Computed values

r2SCAN+rVV10 predicts that tetragonal GeTe2 in I4/mmm has a V/N of 30 Å³/atom.
OFR2 predicts that orthorhombic Li2Ge in Cmcm has a V/N of 15 Å³/atom.
PBEsol predicts that SrC2-II has a V/N of 19 Å³/atom. In experiments on SrC2 (C2/c), the volume is 19.25 Å³/atom (diffraction).
SG4 gives monoclinic GaW2C in Cm a V/N of 13 Å³/atom.
SevenNet-l3i5 (machine-learned potential) gives CsNdSe2 in R-3m a V/N of 35 Å³/atom.
PBEsol gives AgScAu2Si2 in Amm2 a V/N of 17 Å³/atom.
PET-OMat-S (machine-learned potential) gives B5N3PAs in Imm2 a V/N of 8 Å³/atom.
HSE06 predicts that cubic Ru3IrSr8 in Pm-3m has a V/N of 31 Å³/atom.
PET-OMAD-S (machine-learned potential) predicts that V2Ru in I4/mmm has a V/N of 13 Å³/atom.
PBEsol predicts that triclinic LuO2 in P-1 has a V/N of 12 Å³/atom.
PBEsol predicts that Hf6Al3C2N in C2/m has a V/N of 16 Å³/atom.
HSE06 gives tetragonal AlHg3La in I4mm a V/N of 24 Å³/atom.